crystal	space group	system	functional	remark	result	experimental value
In3GaN4	I-42m	+3% biaxial strain in the (001) plane	r²SCAN	-	strain perpendicular to the (001) plane -4.090 %	-
NaLiSn2Cl6	R3, no. 146	-	HSE	-	effective mass of electrons 1.06 m0	-
Mg2Zn2SeTe3	P-4m2	-	GGA-PBEsol	-	E_f -0.64 eV/atom	-
zirconium orthogermanate	Cmmm, no. 65	-	GGA-PBEsol	-	static k value 24.4	-
LiMn3S4F2	P-3m1	+2% uniaxial strain along [11-20]	LDA+U	-	density of states within about 0.2 eV of the Fermi energy 0.216 states/eV per atom; electron spin polarization in an energy window around E_F 99.07 %; largest on-site spin moment 4.445 μ_B	-
HfPb	Cmcm, no. 63	-	N12	-	volume 23.7 A^3/atom	-
BaRh2Cd	R-3m, no. 166	-	PET-OMat-S (machine-learned potential)	-	bulk modulus K 57 GPa	-
CaSb2HfO6	R3, no. 146	-	r²SCAN	doubtful	hole effective mass (harmonic mean over directions) 2.381 m0; Hill shear modulus 25.13 GPa; aggregate Young's modulus Y (VRH) 67.01 GPa; single-crystal elastic constant C11 141.1 GPa; single-crystal elastic constant C12 80.97 GPa	-
Hg3ZnSe4	I-42m, no. 121	-	Stillinger-Weber (force field)	-	Hill shear modulus 20.86 GPa; aggregate Young's modulus Y (VRH) 55.57 GPa; single-crystal elastic constant C11 76.48 GPa; single-crystal elastic constant C12 44.19 GPa; single-crystal elastic constant C13 44.54 GPa; single-crystal elastic constant C33 76.44 GPa	-
In2Ga3NAs4	R3m	-	SOGGA	without LO-TO splitting	highest phonon wavenumber at q = 0 (without LO–TO splitting) 566 cm-1	-
CsAlSeS	Ama2, no. 40	+0.5% uniaxial strain parallel to [001]	TM	-	computed direct gap E_g,dir 3.244 eV	-
Ba2CoZnO2Se2	P3m1, no. 156	-	HSE	not the ground state	computed energy band gap 2.56 eV	-
InGa4Sb5	I-4	-	r2SCAN+rVV10	-	effective mass of electrons 0.02 m0	-
Cs2TeF4Br2	I4/mmm, no. 139	-	TASK	doubtful	hole effective mass (harmonic mean over directions) 1.477 m0	-
Pt3Rh	Pm-3m	at 6 GPa	PET-OMAD-S (machine-learned potential)	without LO-TO splitting	highest phonon wavenumber at q = 0 (without LO–TO splitting) 224 cm-1	-
Mg5CdTe2SSe3	Pmm2, no. 25	-	revTPSS	doubtful: it includes the strain energy of another functional's geometry	E_f -1.07 eV/atom	-
Si3GeTe4I4	P1, no. 1	-	r2SCAN+D3(BJ)	without LO-TO splitting	highest phonon wavenumber at q = 0 (without LO–TO splitting) 484 cm-1	-
KCdSbCl6	P312, no. 149	-	RS-DDH	-	computed energy band gap 5.46 eV	-
calcium difluoride	Fm-3m, no. 225	+1% (110) biaxial strain	N12	-	volume 13.3 A^3/atom	unstrained CaF2 (Fm-3m): volume 13.59 Å³/atom (298 K, diffraction)
ZnP	P-1, no. 2	-	PET-OMat-S (machine-learned potential)	-	volume 18.8 A^3/atom	-
Ca4TiSiO8	Cmmm, no. 65	-	PBEsol+U	-	computed energy band gap 3.08 eV	-
TaW5	Cmmm, no. 65	P = 1.5 GPa	GGA-PBEsol	-	volume 15.9 A^3/atom	-
Y4Rh4PbSi3	I4mm, no. 107	-	r²SCAN	-	density of states within about 0.4 eV of the Fermi energy 0.663 states/eV per atom; highest Γ-point phonon frequency of the simulation cell 323.1 cm-1; excess enthalpy over a mechanical mixture of P4/nmm YRhSi and P4/nmm YRhPb 47.12 meV/atom	-
Rb2SeF4Br2	I4/mmm	-	HSE	-	computed energy band gap 2.79 eV	-